Computed values

PET-OMat-S (machine-learned potential) run on InAl4PN6 (space group P3m1) finished: V/N = 11.6 Å³ per atom
r²SCAN run on ZnPb (space group Pmma) finished: V/N = 24.5 Å³ per atom
r²SCAN run on TiTaN2 (space group P3m1), +1.6% biaxial strain in the (0001) plane finished: V/N = 12.8 Å³ per atom
GGA-PBE run on NbTi3Si4 (space group Pm) finished: V/N = 15.1 Å³ per atom
GGA-PBEsol run on GeSi3 (space group P-4m2) finished: V/N = 20.8 Å³ per atom
GGA-PBEsol run on IrAu3N (space group Pm-3m) finished: V/N = 14.9 Å³ per atom
GGA-PBE run on Nb2Cr2CN (space group P4mm), uniaxial [100] strain of -3% finished: V/N = 11.2 Å³ per atom
GGA-PBEsol run on Ti4CN3 (space group Pmmm), pressurized to 3 GPa finished: V/N = 9.3 Å³ per atom
PBE+D3(BJ) run on alpha-CsPbCl3 finished: V/N = 37.1 Å³ per atom; vs observed: volume 35.22 Å³/atom (diffraction)
SCAN run on AlB3N4 (space group P-4m2), +3% (110) biaxial strain finished: V/N = 7.2 Å³ per atom
r2SCAN+rVV10 run on altaite (PbTe) finished: V/N = 34.2 Å³ per atom; vs observed: volume 33.60 Å³/atom (diffraction)
GGA-PBE run on Li2TaNbO6 (space group R3), +2.25% biaxial strain in the (0001) plane finished: V/N = 11.2 Å³ per atom